DFT results

When La substituting for Mg in MgZn2O3 in Pmm2 (1 in 8) is calculated with PBEsol, the calculated widest gap near the Fermi level is 1.224 eV and the calculated gap between filled and empty levels is 0.000 eV. In the lab, MgZn2O3 (alloy, P63mc) shows a band gap of 3.99 eV (film, optical transmission).
When TiSn3S7Se in Cm is calculated with LAK, the calculated widest gap near the Fermi level is 0.923 eV and the calculated gap between filled and empty levels is 0.923 eV.